Calculated properties

The (11-20) surface of NiGeO3 (R-3) (4.9 Å film) was studied in DFT (PBEsol), where its ionisation energy equals 6.11 eV.
The (100) surface of Mn$_{2}$Zr$_{2}$CGe$_{2}$ (I4/mmm, No. 139) (9.5-Å-thick slab) was studied in HSE03 (remark: doubtful: it includes the strain energy of another functional's geometry), where its surface energy per unit area equals 1.73 J/m².
Within r2SCAN meta-GGA, the (11$\bar{2}$0) surface of LiAuH$_{2}$ (R$\bar{3}$m, No. 166) (4.7-Å-thick slab) is found to have a surface energy per unit area of 0.40 J/m².
Within vdW-DF, Ti substituting for Zn (Ti$_\text{Zn}$) in zincblende zinc(II) sulfide (substituted fraction x = 1/16) is found to have a total spin magnetic moment of the cell of 2 μ_B and a largest local magnetic moment (spin contribution) of 1.720 μ_B.
Within HSE06 hybrid DFT, the neutral selenium vacancy (site 2 of 4) in a sheet of Nb3ReSe8 (36-atom cell) is found to have a density of states N(E) averaged over approximately E$_{F}$ ± 0.4 eV of 0.156 states/eV per atom, a spin polarization ratio near the Fermi energy of -30.95 %, a total spin magnetic moment of the cell of 1.994 μ_B and a largest local magnetic moment (spin contribution) of 0.494 μ_B.
Within v2-sregTM, Mg2CeSi2 (P4/mmm) is found to have a density of states N(E) averaged over approximately E$_{F}$ ± 0.4 eV of 1.032 states/eV per atom, a spin polarization ratio near the Fermi energy of 53.94 % and a largest local magnetic moment (spin contribution) of 0.741 μ_B.
K$_{2}$N$_{2}$F (C2/m, No. 12) was studied in PET-MAD-S 1.6 (machine-learned potential) (remark: without LO-TO splitting), where its top zone-centre optical mode equals 1948 1/cm.
TiPt8 (I4/mmm) was studied in EAM (force field), where its V/N equals 15.2 Å³/atom. When it is measured, the volume is 14.96 Å³/atom (diffraction).
Within HSE06 hybrid DFT, a neutral vacancy on the As sublattice (V$_\text{As}$) (site 4 of 5) in B$_{6}$As$_{5}$Sb (Pm, No. 6) (48-atom host supercell, chemical potentials taken from the elemental phases) (remark: doubtful: it includes the strain energy of another functional's geometry) is found to have a formation enthalpy of 6.42 eV.
Within optPBE-vdW, Al substituting for Mg (Al$_\text{Mg}$) in Mg$_{2}$LaPd (Cmcm, No. 63) (substituted fraction x = 1/12) is found to have an energy of substitution of -0.42 eV.
H substituting for N (H$_\text{N}$) in theta-tantalum mononitride (25% H substitution) was studied in DFT (PBEsol), where its density of states N(E) averaged over approximately E$_{F}$ ± 0.4 eV equals 0.352 states/eV per atom.
The (100) surface of CrRu$_{2}$ (C2/m, No. 12) (9.3-Å-thick slab) was studied in v2-sregTM, where its density of states N(E) averaged over approximately E$_{F}$ ± 0.2 eV equals 1.165 states/eV per atom.
Within r2SCAN+D3(BJ)-ATM, Bi substituting for Ag in delafossite AgInO2 (R-3m) (1 in 7) is found to have a total spin magnetic moment of the cell of 1.926 μ_B.
Within r2SCAN meta-GGA, Mo2Ni (I4/mcm) is found to have a V/N of 14.0 Å³/atom.
Zn substituting for Fe (Zn$_\text{Fe}$) in Ta$_{4}$FeP (P4/mcc, No. 124) (substituted fraction x = 1/4) was studied in PET-OMat-S (machine-learned potential), where its energy of substitution equals 0.84 eV.
Within r2SCAN+D3(BJ), a neutral vacancy on the Zn sublattice (V$_\text{Zn}$) in LaCu$_{2}$Zn$_{2}$ (I4/mmm, No. 139) (25-atom host supercell, chemical potentials taken from the elemental phases) is found to have a formation enthalpy of 1.13 eV.